Relaxed structures from a DFT study of interstitial Au in MoSi2 (P6222)

They can include metastable forms and reference structures, such as a clean host or a free molecule. Learned potentials proposed many of the starting structures, and made any amorphous part.

A periodic cell (AuMo24Si48, net moment 1 μB), relaxed in HSE06 with forces of up to 0.21 eV/Å left:
73
Lattice="0 -7.9397 -6.5772 0 -7.9397 6.5772 -9.1679 0 -6.5772" pbc="T T T"
Si -8.095 -8.564 -10.905
Si -8.456 -4.61 -9.1
Mo -8.03 -9.924 -8.75
Si -5.704 -8.587 -8.763
Mo -5.634 -6.04 -8.836
Si -8.016 -7.233 -8.744
Au -6.889 -3.979 -7.677
Si -6.906 -13.212 -6.593
Si -6.878 -10.632 -6.594
Si -4.595 -9.246 -6.586
Mo -2.307 -7.954 -6.58
Si -4.493 -6.675 -6.583
Si -9.162 -6.594 -6.573
Mo -6.889 -7.965 -6.549
Mo -4.484 -4.051 -6.476
Si -6.651 -5.624 -6.225
Si -7.134 -2.337 -6.224
Mo -8.067 -13.921 -4.464
Mo -5.73 -9.924 -4.47
Si -5.69 -15.253 -4.38
Si -5.783 -12.631 -4.44
Si -3.424 -11.286 -4.406
Si -8.005 -11.209 -4.444
Si -8.096 -8.585 -4.382
Si -3.447 -8.596 -4.37
Si -1.172 -7.306 -4.374
Si -1.196 -4.614 -4.408
Si -3.407 -3.329 -4.365
Mo -1.201 -9.901 -4.344
Si -5.69 -7.338 -4.329
Mo -8.062 -5.98 -4.316
Mo -3.415 -5.999 -4.344
Si -5.704 -4.598 -4.296
Si -8.081 -3.364 -4.296
Mo -5.728 -1.977 -4.314
Si -5.323 -11.289 -2.525
Mo -8.156 -9.862 -2.261
Si -3.464 -15.263 -2.222
Mo -1.166 -13.9 -2.178
Si -3.349 -12.635 -2.163
Si -1.177 -11.256 -2.169
Mo -3.404 -9.945 -2.162
Si -5.771 -8.672 -2.167
Si -1.103 -8.569 -2.176
Si -8.083 -7.315 -2.189
Si -3.516 -7.335 -2.175
Mo -5.759 -5.98 -2.173
Mo -1.206 -5.96 -2.171
Si -8.016 -4.635 -2.154
Si -3.442 -4.649 -2.169
Si -5.771 -3.329 -2.155
Si -1.269 -3.268 -2.166
Mo -3.451 -2.003 -2.176
Si -0.02 -14.596 -0.01
Si -2.284 -13.229 0.026
Mo -0.004 -11.907 0
Si -2.288 -10.632 0.018
Si -4.618 -9.307 0.004
Si -0.029 -9.227 0.001
Mo -6.891 -7.933 0.03
Mo -2.305 -7.946 -0.008
Si -4.585 -6.672 0.002
Si -2.324 -5.271 0.018
Mo -4.606 -3.997 0.001
Si -2.33 -2.675 0.028
Si -0.121 -1.287 -0.01
Mo -0.133 -3.912 0.102
Mo -1.201 -9.908 2.169
Si -3.457 -8.615 2.176
Si -1.16 -7.283 2.173
Mo -3.421 -5.986 2.169
Si -1.212 -4.63 2.214
Si -1.156 -8.577 4.355

A periodic cell (AuMo24Si48, charge -1), relaxed in HSE06:
73
Lattice="0 -7.9397 -6.5772 0 -7.9397 6.5772 -9.1679 0 -6.5772" pbc="T T T"
Si -8.08 -8.576 -10.989
Si -6.132 -8.554 -9.111
Mo -8.053 -9.92 -8.775
Mo -5.846 -5.905 -8.828
Si -8.025 -4.609 -8.811
Si -8.121 -7.233 -8.747
Au -4.598 -8.019 -7.615
Si -6.876 -13.179 -6.593
Si -6.832 -10.566 -6.56
Si -6.994 -5.24 -6.575
Mo -4.595 -3.949 -6.555
Si -6.902 -2.67 -6.577
Mo -2.193 -8.012 -6.463
Mo -6.999 -7.875 -6.467
Si -4.471 -9.726 -6.159
Si -4.828 -6.299 -6.241
Si -5.719 -15.126 -4.458
Mo -8.047 -13.871 -4.425
Si -5.754 -12.492 -4.408
Si -3.492 -11.256 -4.366
Si -8.014 -11.224 -4.401
Mo -1.131 -9.962 -4.35
Si -1.111 -7.297 -4.37
Mo -8.085 -5.913 -4.354
Si -1.14 -4.635 -4.413
Si -8.058 -3.324 -4.377
Si -3.377 -3.342 -4.402
Mo -5.757 -2.002 -4.448
Si -8.088 -8.575 -4.34
Si -3.468 -8.566 -4.309
Si -5.774 -7.311 -4.29
Mo -3.418 -5.931 -4.333
Si -5.798 -4.591 -4.336
Mo -5.781 -9.838 -4.166
Si -3.083 -15.255 -2.507
Mo -3.304 -2.046 -2.309
Mo -1.149 -13.902 -2.195
Si -3.462 -12.597 -2.173
Si -5.804 -11.268 -2.161
Si -1.224 -11.285 -2.191
Mo -8.087 -9.933 -2.15
Si -1.146 -8.611 -2.175
Si -8.054 -7.273 -2.172
Si -3.467 -7.283 -2.172
Mo -5.777 -5.963 -2.208
Mo -1.124 -5.973 -2.204
Si -7.983 -4.596 -2.187
Si -3.361 -4.624 -2.236
Si -5.729 -3.268 -2.199
Si -1.142 -3.332 -2.225
Mo -3.442 -9.922 -2.148
Si -5.737 -8.548 -2.125
Mo -4.488 -4.074 -0.187
Si -0.004 -14.6 0.009
Si -2.32 -13.274 -0.006
Mo -0.001 -11.912 -0.033
Si -2.272 -10.635 -0.008
Si -4.606 -9.219 -0.018
Si -0.01 -9.222 0.013
Mo -6.885 -7.931 0.012
Mo -2.303 -7.929 0.014
Si -4.571 -6.645 -0.046
Si -0.032 -6.625 0.02
Si -2.276 -5.279 -0.032
Mo -0.005 -3.984 -0.002
Si -2.25 -2.724 -0.008
Si -0.015 -1.32 0.025
Mo -1.113 -9.947 2.138
Si -3.475 -8.65 2.127
Si -1.117 -7.304 2.173
Mo -3.455 -5.909 2.152
Si -1.176 -4.609 2.183
Si -1.083 -8.659 4.403

A periodic cell (AuMo24Si48, charge -2, net moment 1 μB), relaxed in HSE06 with forces of up to 0.19 eV/Å left:
73
Lattice="0 -7.9397 -6.5772 0 -7.9397 6.5772 -9.1679 0 -6.5772" pbc="T T T"
Si -8.023 -8.661 -10.901
Si -5.654 -8.585 -8.725
Si -8.048 -7.372 -8.722
Mo -5.721 -5.966 -8.745
Si -7.97 -4.666 -8.733
Mo -7.842 -9.993 -8.54
Si -9.042 -14.607 -6.571
Si -4.575 -9.221 -6.565
Mo -2.274 -7.942 -6.567
Si -9.127 -6.661 -6.562
Si -4.537 -6.595 -6.559
Mo -9.16 -4.019 -6.597
Si -9.146 -1.302 -6.607
Si -6.831 -13.264 -6.534
Si -6.795 -10.682 -6.499
Si -9.145 -9.308 -6.522
Mo -6.834 -7.893 -6.537
Si -6.87 -5.278 -6.534
Mo -4.669 -3.919 -6.462
Si -6.88 -2.696 -6.53
Mo -8.998 -12.027 -6.409
Mo -1.201 -9.972 -4.602
Si -5.731 -15.27 -4.36
Si -5.734 -12.58 -4.389
Si -3.399 -11.227 -4.449
Mo -5.736 -9.923 -4.399
Si -7.997 -8.605 -4.38
Si -3.471 -8.589 -4.4
Si -5.701 -7.272 -4.379
Mo -7.982 -5.961 -4.379
Mo -7.954 -13.972 -4.309
Si -7.942 -11.279 -4.335
Si -1.07 -7.371 -4.339
Mo -3.429 -5.985 -4.316
Si -5.777 -4.624 -4.344
Si -1.089 -4.621 -4.286
Si -3.453 -3.381 -4.283
Si -8.033 -3.293 -4.348
Mo -5.765 -1.977 -4.332
Si -0.66 -11.132 -2.578
Si -3.785 -12.573 -2.507
Mo -1.03 -13.991 -2.282
Mo -3.514 -9.858 -2.282
Si -3.403 -15.184 -2.164
Mo -7.991 -9.945 -2.174
Si -1.109 -8.692 -2.173
Si -5.696 -8.588 -2.216
Si -8.014 -7.315 -2.212
Si -3.45 -7.328 -2.188
Mo -5.709 -5.99 -2.165
Mo -1.131 -6.003 -2.174
Si -1.146 -3.344 -2.155
Mo -3.423 -2 -2.165
Si -5.789 -11.215 -2.147
Si -7.919 -4.662 -2.129
Si -3.393 -4.665 -2.147
Si -5.708 -3.348 -2.138
Au -2.202 -11.881 -1.124
Si -4.669 -9.252 -0.004
Mo -6.851 -7.969 0.004
Mo -2.264 -7.939 0.043
Si -4.563 -6.677 -0.007
Si -2.281 -5.292 0
Mo -4.54 -4.011 0.017
Si -2.29 -2.729 -0.05
Si -2.029 -13.548 0.332
Si -2.504 -10.282 0.368
Mo -3.462 -6.01 2.134
Si -1.067 -7.309 2.201
Si -1.163 -4.655 2.158
Mo -1.104 -9.918 2.284
Si -3.478 -8.579 2.261
Si -1.083 -8.576 4.394

A periodic cell (AuMo24Si48, charge -3, net moment 2 μB), relaxed in HSE06:
73
Lattice="0 -7.9397 -6.5772 0 -7.9397 6.5772 -9.1679 0 -6.5772" pbc="T T T"
Au -9.047 -8.009 -12.032
Si -7.543 -8.722 -10.532
Si -5.74 -8.628 -8.772
Si -8.059 -7.251 -8.681
Mo -5.69 -5.946 -8.738
Si -7.963 -4.576 -8.727
Mo -8.085 -9.89 -8.535
Si -8.93 -14.253 -6.884
Mo -2.355 -8.019 -6.663
Si -6.775 -13.224 -6.56
Mo -4.577 -11.909 -6.555
Si -4.595 -9.232 -6.601
Si -4.567 -6.646 -6.6
Si -6.86 -5.253 -6.562
Mo -4.553 -4.023 -6.581
Si -6.864 -2.621 -6.635
Mo -9.153 -11.922 -6.547
Si -6.844 -10.63 -6.531
Mo -6.873 -7.901 -6.526
Si -9.155 -6.617 -6.54
Mo -5.572 -1.927 -4.612
Si -5.683 -15.192 -4.448
Si -7.957 -11.283 -4.372
Si -3.432 -11.269 -4.35
Mo -5.67 -9.923 -4.407
Si -8.014 -8.562 -4.414
Si -3.475 -8.649 -4.396
Si -5.681 -7.258 -4.403
Mo -3.415 -5.958 -4.406
Mo -8.004 -5.919 -4.368
Si -1.112 -4.667 -4.383
Si -5.756 -4.537 -4.413
Si -3.382 -3.33 -4.416
Si -7.988 -3.228 -4.374
Si -5.729 -12.564 -4.336
Mo -1.232 -9.979 -4.265
Mo -7.923 -13.803 -4.216
Si -1.468 -7.281 -4.075
Mo -7.996 -9.881 -2.343
Si -5.645 -8.573 -2.251
Si -8.004 -7.297 -2.283
Mo -5.652 -5.876 -2.277
Si -3.501 -15.247 -2.213
Mo -1.166 -13.877 -2.243
Si -3.42 -12.591 -2.175
Si -5.727 -11.251 -2.177
Si -1.197 -11.273 -2.152
Mo -3.443 -9.939 -2.159
Si -3.453 -7.27 -2.171
Si -7.937 -4.554 -2.21
Si -3.438 -4.595 -2.196
Si -5.735 -3.251 -2.227
Si -1.176 -3.33 -2.228
Mo -3.493 -2.008 -2.231
Si -1.111 -8.618 -2.104
Mo -1.18 -5.9 -2.117
Si -0.186 -1.679 -0.381
Mo -6.708 -7.848 -0.206
Si -4.526 -9.176 -0.077
Si -2.261 -13.262 0.003
Si -2.289 -10.639 0.013
Mo -2.262 -7.9 0.01
Si -4.549 -6.6 -0.032
Si -2.312 -5.248 0.025
Si -2.348 -2.693 0.005
Si -0.028 -9.186 0.07
Mo -0.045 -4.006 0.079
Mo -1.156 -9.915 2.177
Si -3.432 -8.569 2.156
Si -1.131 -7.252 2.169
Mo -3.44 -5.945 2.185
Si -1.174 -4.598 2.222
Si -1.124 -8.539 4.298

A periodic cell (AuMo24Si48, charge -1, net moment 2 μB), relaxed in HSE06 with forces of up to 0.15 eV/Å left:
73
Lattice="0 -7.9397 -6.5772 0 -7.9397 6.5772 -9.1679 0 -6.5772" pbc="T T T"
Si -8.072 -8.573 -10.99
Si -6.155 -8.568 -9.111
Mo -8.072 -9.921 -8.758
Mo -5.857 -5.882 -8.844
Si -8.026 -4.602 -8.809
Si -8.133 -7.229 -8.743
Au -4.6 -7.967 -7.662
Si -9.163 -14.592 -6.565
Si -6.889 -13.179 -6.589
Si -6.851 -10.552 -6.567
Si -6.994 -5.247 -6.591
Mo -4.595 -3.956 -6.554
Si -6.898 -2.677 -6.59
Mo -2.188 -8.01 -6.468
Mo -7.007 -7.87 -6.476
Si -4.377 -9.633 -6.207
Si -4.833 -6.298 -6.233
Si -5.709 -15.157 -4.454
Mo -5.772 -2.004 -4.472
Mo -8.06 -13.87 -4.414
Si -5.781 -12.524 -4.403
Si -8.023 -11.234 -4.405
Mo -1.124 -9.958 -4.353
Si -8.087 -8.584 -4.354
Si -1.11 -7.29 -4.368
Mo -8.083 -5.918 -4.352
Si -1.153 -4.633 -4.408
Si -8.05 -3.326 -4.377
Si -3.394 -3.337 -4.388
Si -3.42 -11.284 -4.349
Mo -5.767 -9.88 -4.259
Si -3.434 -8.556 -4.302
Si -5.783 -7.318 -4.299
Mo -3.427 -5.932 -4.322
Si -5.804 -4.586 -4.333
Si -3.048 -15.245 -2.52
Mo -3.325 -2.062 -2.28
Mo -1.12 -13.905 -2.168
Si -3.474 -12.622 -2.175
Si -5.795 -11.269 -2.19
Si -1.222 -11.292 -2.184
Mo -8.069 -9.928 -2.162
Mo -3.456 -9.937 -2.172
Si -5.732 -8.58 -2.151
Si -1.144 -8.611 -2.175
Si -8.055 -7.276 -2.174
Si -3.476 -7.288 -2.164
Mo -5.755 -5.959 -2.191
Mo -1.143 -5.968 -2.187
Si -7.979 -4.592 -2.184
Si -3.397 -4.616 -2.202
Si -5.724 -3.258 -2.176
Si -1.163 -3.342 -2.226
Mo -4.53 -4.022 -0.062
Si -2.322 -13.268 0
Mo -0.006 -11.906 -0.02
Si -2.284 -10.633 -0.003
Si -4.61 -9.228 -0.022
Si -0.021 -9.232 0.016
Mo -2.309 -7.955 0.001
Mo -6.881 -7.924 -0.001
Si -4.576 -6.654 -0.032
Si -0.034 -6.634 0.023
Si -2.288 -5.268 -0.023
Mo -0.006 -3.978 -0.008
Si -2.211 -2.707 -0.014
Si 0.001 -1.31 0.024
Si -3.489 -8.647 2.133
Mo -3.438 -5.939 2.106
Mo -1.127 -9.945 2.162
Si -1.129 -7.306 2.169
Si -1.159 -4.613 2.195
Si -1.069 -8.656 4.412

A periodic cell (AuMo24Si48, charge -3), relaxed in HSE06 with forces of up to 0.12 eV/Å left:
73
Lattice="0 -7.9397 -6.5772 0 -7.9397 6.5772 -9.1679 0 -6.5772" pbc="T T T"
Au -9.012 -7.986 -12.013
Si -7.527 -8.722 -10.522
Si -5.736 -8.618 -8.775
Si -8.056 -7.254 -8.669
Mo -5.68 -5.945 -8.718
Si -7.953 -4.574 -8.72
Mo -8.076 -9.89 -8.532
Si -8.928 -14.255 -6.885
Mo -2.352 -8.013 -6.652
Mo -9.152 -11.926 -6.556
Mo -4.58 -11.909 -6.55
Si -4.607 -9.231 -6.597
Si -4.565 -6.647 -6.599
Si -6.847 -5.254 -6.562
Mo -9.16 -3.973 -6.586
Mo -4.543 -4.015 -6.58
Si -6.851 -2.611 -6.627
Si -6.777 -13.279 -6.511
Si -6.847 -10.646 -6.524
Mo -6.874 -7.903 -6.513
Si -9.158 -6.617 -6.547
Mo -5.564 -1.922 -4.609
Si -5.729 -15.17 -4.5
Si -7.971 -11.286 -4.355
Si -3.43 -11.279 -4.352
Mo -5.693 -9.918 -4.388
Si -8.028 -8.582 -4.402
Si -3.475 -8.64 -4.393
Si -5.679 -7.257 -4.407
Mo -3.414 -5.956 -4.414
Mo -8.027 -5.903 -4.383
Si -1.107 -4.666 -4.38
Si -5.758 -4.526 -4.416
Si -3.381 -3.328 -4.417
Si -7.991 -3.221 -4.379
Si -5.748 -12.57 -4.327
Mo -1.21 -9.992 -4.282
Mo -7.945 -13.773 -4.148
Si -1.451 -7.251 -4.082
Mo -8.01 -9.945 -2.282
Si -5.629 -8.587 -2.262
Si -8 -7.3 -2.291
Mo -5.652 -5.879 -2.3
Si -3.51 -15.24 -2.214
Mo -1.163 -13.888 -2.245
Si -3.415 -12.595 -2.174
Si -5.718 -11.256 -2.168
Si -1.186 -11.273 -2.154
Mo -3.424 -9.942 -2.178
Si -3.442 -7.268 -2.173
Si -7.922 -4.556 -2.201
Si -3.447 -4.6 -2.199
Si -1.205 -3.34 -2.239
Si -5.736 -3.249 -2.223
Mo -3.492 -2.006 -2.227
Si -1.107 -8.619 -2.117
Mo -1.2 -5.91 -2.103
Si -0.226 -1.629 -0.353
Mo -6.688 -7.881 -0.272
Si -4.512 -9.178 -0.088
Si -2.251 -13.258 0.004
Si -2.284 -10.636 0.012
Mo -2.256 -7.907 0.011
Si -4.561 -6.62 -0.045
Si -2.314 -5.251 0.023
Si -2.373 -2.686 0.005
Si -0.029 -9.185 0.067
Si -3.443 -8.557 2.148
Mo -1.151 -9.915 2.183
Si -1.132 -7.253 2.166
Mo -3.442 -5.94 2.178
Si -1.165 -4.591 2.215
Si -1.164 -8.536 4.296

A periodic cell (AuMo24Si48, charge +1), relaxed in DD-RSH-CAM with forces of up to 0.22 eV/Å left:
73
Lattice="0 -7.9397 -6.5772 0 -7.9397 6.5772 -9.1679 0 -6.5772" pbc="T T T"
Si -7.6 -8.549 -10.626
Si -7.965 -4.604 -8.764
Mo -8.007 -9.949 -8.713
Si -5.689 -8.577 -8.738
Si -8.062 -7.218 -8.698
Mo -5.699 -5.934 -8.739
Si -8.913 -14.216 -6.923
Mo -2.397 -8.019 -6.655
Si -6.781 -13.17 -6.573
Mo -9.161 -11.87 -6.579
Mo -4.583 -11.909 -6.56
Si -6.856 -10.605 -6.566
Si -4.614 -9.253 -6.595
Mo -6.882 -7.931 -6.572
Si -4.587 -6.655 -6.588
Si -6.871 -5.255 -6.57
Si -6.882 -2.615 -6.569
Mo -4.582 -3.97 -6.546
Au 0.001 -7.942 -5.487
Si -5.631 -15.152 -4.401
Si -7.989 -11.267 -4.378
Mo -5.734 -9.918 -4.393
Si -3.54 -8.665 -4.397
Si -8.032 -8.599 -4.411
Si -5.729 -7.274 -4.399
Mo -3.477 -5.954 -4.388
Mo -8.029 -5.943 -4.396
Si -1.127 -4.684 -4.407
Si -5.782 -4.591 -4.391
Si -8.043 -3.255 -4.409
Si -3.389 -3.347 -4.392
Mo -5.696 -1.984 -4.39
Mo -7.913 -13.831 -4.309
Si -5.73 -12.537 -4.341
Si -3.442 -11.281 -4.343
Mo -1.258 -9.984 -4.314
Si -1.569 -7.327 -4.054
Si -7.998 -7.33 -2.274
Si -3.494 -15.238 -2.203
Mo -1.173 -13.88 -2.248
Si -3.435 -12.578 -2.159
Si -1.21 -11.277 -2.187
Si -5.739 -11.243 -2.159
Mo -8.003 -9.941 -2.246
Mo -3.475 -9.947 -2.162
Si -5.681 -8.584 -2.203
Si -3.484 -7.305 -2.163
Mo -5.693 -5.918 -2.235
Si -7.968 -4.588 -2.243
Si -3.445 -4.622 -2.194
Si -1.208 -3.354 -2.244
Si -5.729 -3.321 -2.194
Mo -3.483 -2.024 -2.236
Si -1.115 -8.661 -2.122
Mo -1.17 -5.933 -2.135
Si -0.259 -1.666 -0.346
Mo -6.766 -7.861 -0.081
Si -2.285 -13.264 0.008
Si -2.295 -10.625 0.008
Si -4.58 -9.226 -0.011
Si 0 -9.231 0.024
Mo -2.283 -7.948 0.005
Si -4.553 -6.626 -0.019
Si 0 -6.647 0.026
Si -2.311 -5.275 0.012
Mo -0.006 -4.012 -0.003
Si -2.388 -2.711 0.004
Mo -1.145 -9.932 2.181
Si -3.443 -8.603 2.179
Si -1.138 -7.28 2.164
Mo -3.441 -5.959 2.185
Si -1.182 -4.61 2.201
Si -1.178 -8.552 4.302

A periodic cell (AuMo24Si48, net moment 1 μB), relaxed in DD-RSH-CAM with forces of up to 0.15 eV/Å left:
73
Lattice="0 -7.9397 -6.5772 0 -7.9397 6.5772 -9.1679 0 -6.5772" pbc="T T T"
Si -8.095 -8.565 -10.906
Si -8.464 -4.613 -9.104
Mo -8.03 -9.924 -8.751
Si -5.707 -8.589 -8.762
Mo -5.635 -6.045 -8.837
Si -8.016 -7.232 -8.745
Au -6.889 -3.979 -7.677
Si -6.906 -13.212 -6.593
Si -6.877 -10.632 -6.595
Si -4.594 -9.248 -6.587
Mo -2.307 -7.954 -6.577
Si -4.492 -6.674 -6.585
Si -9.162 -6.593 -6.574
Mo -6.889 -7.972 -6.549
Mo -4.479 -4.047 -6.474
Si -6.649 -5.631 -6.222
Si -7.136 -2.329 -6.221
Mo -8.067 -13.923 -4.465
Mo -5.728 -9.921 -4.469
Si -5.693 -15.254 -4.38
Si -5.783 -12.633 -4.441
Si -3.425 -11.285 -4.405
Si -8.004 -11.206 -4.445
Si -8.093 -8.584 -4.382
Si -3.446 -8.596 -4.37
Si -1.173 -7.306 -4.374
Si -1.195 -4.615 -4.407
Si -3.407 -3.326 -4.364
Mo -1.2 -9.903 -4.346
Si -5.69 -7.336 -4.33
Mo -8.062 -5.981 -4.316
Mo -3.416 -5.996 -4.346
Si -5.702 -4.597 -4.295
Si -8.083 -3.365 -4.295
Mo -5.728 -1.976 -4.314
Si -5.317 -11.287 -2.528
Mo -8.155 -9.857 -2.262
Si -3.463 -15.263 -2.222
Mo -1.166 -13.901 -2.18
Si -3.349 -12.637 -2.16
Si -1.174 -11.255 -2.169
Mo -3.398 -9.94 -2.164
Si -5.771 -8.673 -2.167
Si -1.103 -8.571 -2.176
Si -8.081 -7.313 -2.188
Si -3.516 -7.333 -2.175
Mo -5.759 -5.979 -2.175
Mo -1.213 -5.965 -2.172
Si -8.017 -4.636 -2.154
Si -3.445 -4.649 -2.169
Si -5.77 -3.328 -2.155
Si -1.27 -3.266 -2.163
Mo -3.452 -2.001 -2.178
Si -0.021 -14.593 -0.011
Si -2.284 -13.23 0.026
Mo -0.006 -11.907 0.002
Si -2.287 -10.63 0.018
Si -4.619 -9.307 0.004
Si -0.03 -9.229 0
Mo -6.89 -7.926 0.03
Mo -2.305 -7.946 -0.006
Si -4.584 -6.67 0.001
Si -2.325 -5.274 0.018
Mo -4.604 -3.997 0.003
Si -2.33 -2.674 0.028
Si -0.123 -1.287 -0.012
Mo -0.138 -3.916 0.103
Mo -1.197 -9.909 2.169
Si -3.456 -8.615 2.176
Si -1.161 -7.282 2.173
Mo -3.424 -5.985 2.17
Si -1.212 -4.633 2.216
Si -1.157 -8.577 4.355

A periodic cell (AuMo24Si48, charge -1), relaxed in DD-RSH-CAM with forces of up to 0.27 eV/Å left:
73
Lattice="0 -7.9397 -6.5772 0 -7.9397 6.5772 -9.1679 0 -6.5772" pbc="T T T"
Si -8.078 -8.575 -10.987
Si -6.139 -8.554 -9.112
Mo -8.06 -9.927 -8.777
Mo -5.845 -5.9 -8.826
Si -8.025 -4.608 -8.814
Si -8.123 -7.233 -8.744
Au -4.587 -8.015 -7.617
Si -6.877 -13.18 -6.591
Si -6.831 -10.565 -6.557
Si -6.995 -5.237 -6.582
Mo -4.591 -3.938 -6.553
Si -6.901 -2.668 -6.579
Mo -2.189 -8.011 -6.469
Mo -7.002 -7.876 -6.471
Si -4.465 -9.729 -6.16
Si -4.835 -6.288 -6.238
Si -5.719 -15.125 -4.456
Mo -8.049 -13.874 -4.422
Si -5.755 -12.492 -4.407
Si -3.489 -11.255 -4.366
Si -8.016 -11.225 -4.403
Mo -1.134 -9.959 -4.353
Si -1.114 -7.294 -4.371
Mo -8.084 -5.912 -4.355
Si -1.142 -4.634 -4.413
Si -8.059 -3.323 -4.377
Si -3.381 -3.341 -4.398
Mo -5.76 -2.003 -4.449
Si -8.088 -8.576 -4.342
Si -3.465 -8.564 -4.312
Si -5.776 -7.311 -4.291
Mo -3.419 -5.927 -4.333
Si -5.796 -4.593 -4.335
Mo -5.782 -9.835 -4.169
Si -3.071 -15.254 -2.512
Mo -3.309 -2.048 -2.301
Mo -1.137 -13.894 -2.197
Si -3.462 -12.599 -2.173
Si -5.801 -11.267 -2.161
Si -1.223 -11.283 -2.192
Mo -8.087 -9.934 -2.153
Mo -3.445 -9.924 -2.152
Si -1.148 -8.612 -2.176
Si -8.052 -7.273 -2.173
Si -3.467 -7.283 -2.173
Mo -5.778 -5.966 -2.204
Mo -1.127 -5.973 -2.204
Si -7.982 -4.597 -2.186
Si -3.367 -4.628 -2.232
Si -5.729 -3.268 -2.194
Si -1.146 -3.334 -2.225
Si -5.738 -8.552 -2.127
Mo -4.486 -4.084 -0.175
Si -0.003 -14.597 0.009
Si -2.321 -13.276 -0.006
Mo -0.004 -11.914 -0.033
Si -2.271 -10.634 -0.007
Si -4.607 -9.221 -0.019
Si -0.01 -9.227 0.013
Mo -6.884 -7.93 0.01
Mo -2.301 -7.935 0.011
Si -4.57 -6.65 -0.045
Si -0.032 -6.627 0.02
Si -2.275 -5.282 -0.032
Mo -0.003 -3.984 -0.003
Si -2.246 -2.725 -0.01
Si -0.013 -1.32 0.025
Mo -1.119 -9.943 2.144
Si -3.476 -8.653 2.127
Mo -3.451 -5.911 2.146
Si -1.118 -7.304 2.174
Si -1.175 -4.608 2.184
Si -1.079 -8.658 4.408

A periodic cell (AuMo24Si48, charge -2, net moment 1 μB), relaxed in DD-RSH-CAM with forces of up to 0.16 eV/Å left:
73
Lattice="0 -7.9397 -6.5772 0 -7.9397 6.5772 -9.1679 0 -6.5772" pbc="T T T"
Si -8.021 -8.658 -10.903
Si -5.653 -8.585 -8.726
Si -8.048 -7.37 -8.723
Mo -5.729 -5.97 -8.743
Si -7.974 -4.667 -8.733
Mo -7.84 -9.988 -8.551
Si -9.04 -14.608 -6.573
Si -4.575 -9.223 -6.564
Mo -2.273 -7.95 -6.569
Si -9.126 -6.66 -6.562
Si -4.536 -6.595 -6.559
Mo -9.157 -4.017 -6.592
Si -9.145 -1.304 -6.606
Si -6.83 -13.264 -6.535
Si -6.795 -10.679 -6.501
Si -9.146 -9.309 -6.525
Mo -6.833 -7.896 -6.536
Si -6.87 -5.281 -6.535
Mo -4.671 -3.921 -6.464
Si -6.879 -2.695 -6.53
Mo -8.996 -12.024 -6.413
Mo -1.198 -9.97 -4.596
Si -5.731 -15.269 -4.36
Si -5.734 -12.58 -4.388
Si -3.4 -11.225 -4.448
Mo -5.735 -9.923 -4.398
Si -7.996 -8.606 -4.381
Si -3.469 -8.588 -4.399
Si -5.701 -7.272 -4.379
Mo -7.984 -5.962 -4.38
Mo -7.956 -13.969 -4.314
Si -7.944 -11.277 -4.335
Si -1.072 -7.369 -4.339
Mo -3.43 -5.986 -4.316
Si -5.775 -4.626 -4.344
Si -1.088 -4.619 -4.285
Si -3.454 -3.382 -4.282
Si -8.03 -3.295 -4.35
Mo -5.763 -1.978 -4.332
Si -0.653 -11.136 -2.579
Si -3.794 -12.576 -2.51
Mo -1.03 -13.995 -2.277
Mo -3.515 -9.855 -2.278
Si -3.403 -15.183 -2.165
Mo -7.992 -9.944 -2.174
Si -1.111 -8.692 -2.173
Si -5.697 -8.588 -2.215
Si -8.013 -7.317 -2.211
Si -3.448 -7.325 -2.187
Mo -5.709 -5.99 -2.166
Mo -1.13 -6.002 -2.173
Si -1.145 -3.343 -2.154
Mo -3.425 -2 -2.165
Si -5.791 -11.215 -2.146
Si -7.917 -4.667 -2.129
Si -3.393 -4.665 -2.147
Si -5.705 -3.347 -2.138
Au -2.202 -11.881 -1.123
Si -4.67 -9.251 -0.005
Mo -6.852 -7.969 0.007
Mo -2.262 -7.932 0.041
Si -4.563 -6.674 -0.008
Si -2.28 -5.292 -0.001
Mo -4.541 -4.009 0.019
Si -2.289 -2.727 -0.048
Si -2.029 -13.556 0.336
Si -2.505 -10.273 0.373
Mo -3.462 -6.011 2.13
Si -1.069 -7.311 2.2
Si -1.164 -4.658 2.16
Mo -1.101 -9.918 2.284
Si -3.476 -8.58 2.261
Si -1.086 -8.579 4.395
